First-principles data

Calculations on thiospinel zinc thiochromite with DFT (PBE) yield a volume of 18.0 Å³/atom. In experiments on it, the volume is 17.72 Å³/atom (diffraction).